PBEsol gives Sr4Au4Bi3Sb [P-43m] a shear modulus (Hill average) of 20.38 GPa, a Young's modulus (Hill average) of 54.21 GPa, a highest zone-centre vibration of the computed cell of 144.3 cm⁻¹, an energy of mixing from SrAuBi and SrAuSb in the F-43m structure of 1.156 meV/atom, a Poisson's ratio (Hill average) of 0.330 and a longitudinal speed of sound in a polycrystal of 2.981 km/s.
MACE-MPA-0 (machine-learned potential) predicts that ordered ZnAl0.75Ga0.25PO [P1] has a shear modulus (Hill average) of 35.14 GPa, a Young's modulus (Hill average) of 94.37 GPa, a highest zone-centre vibration of the computed cell of 594.0 cm⁻¹, an energy of mixing from ZnGaPO and ZnAlPO in the Pca21 structure of 1.390 meV/atom, a Poisson's ratio (Hill average) of 0.343 and a longitudinal speed of sound in a polycrystal of 6.099 km/s.
HSE06+D3(BJ) predicts that Re2S3Te [Pm] has a shear modulus (Hill average) of 39.84 GPa, a Young's modulus (Hill average) of 100.0 GPa and a Poisson's ratio (Hill average) of 0.255.
MACE-MPA-0 (machine-learned potential) gives IrCu [R-3m] a shear modulus (Hill average) of 95.65 GPa, a Young's modulus (Hill average) of 254.2 GPa, an elastic constant C11 of 454.1 GPa, an elastic constant C12 of 220.1 GPa, an elastic constant C13 of 136.8 GPa and an elastic constant C33 of 367.5 GPa.
PET-OMat-S (machine-learned potential) predicts that ordered Cs0.5Rb0.5InI2 [C2] has a shear modulus (Hill average) of 3.57 GPa, a Young's modulus (Hill average) of 9.10 GPa, a highest zone-centre vibration of the computed cell of 78.67 cm⁻¹, an energy of mixing from CsInI2 and RbInI2 in the C2/c structure of 4.227 meV/atom, a Poisson's ratio (Hill average) of 0.272 and a longitudinal speed of sound in a polycrystal of 1.728 km/s.
MACE-MPA-0 (machine-learned potential) gives SrAlGaSe4 [Ama2] a shear modulus (Hill average) of 19.67 GPa, a Young's modulus (Hill average) of 49.12 GPa, a Poisson's ratio (Hill average) of 0.249, a longitudinal speed of sound in a polycrystal of 3.704 km/s, a transverse speed of sound in a polycrystal of 2.142 km/s and an elastic Debye temperature of 234.0 K.
PET-OMAD-S (machine-learned potential) predicts that ordered Ta0.5Nb0.5 [Cmmm] has a shear modulus (Hill average) of 22.08 GPa, a Young's modulus (Hill average) of 63.35 GPa, a Poisson's ratio (Hill average) of 0.434, a longitudinal speed of sound in a polycrystal of 3.840 km/s, a transverse speed of sound in a polycrystal of 1.308 km/s and an elastic Debye temperature of 170.2 K. Measurements on Ta0.5Nb0.5 (alloy, Im-3m) find a Debye temperature of 239 K (calorimetric, T³ term of normal-state heat capacity).
PET-OMat-S (machine-learned potential) predicts that Sc4In2AsTe [Cmmm] has a shear modulus (Hill average) of 13.31 GPa, a Young's modulus (Hill average) of 37.06 GPa, a Poisson's ratio (Hill average) of 0.392, a longitudinal speed of sound in a polycrystal of 3.795 km/s, a transverse speed of sound in a polycrystal of 1.599 km/s and an elastic Debye temperature of 185.6 K.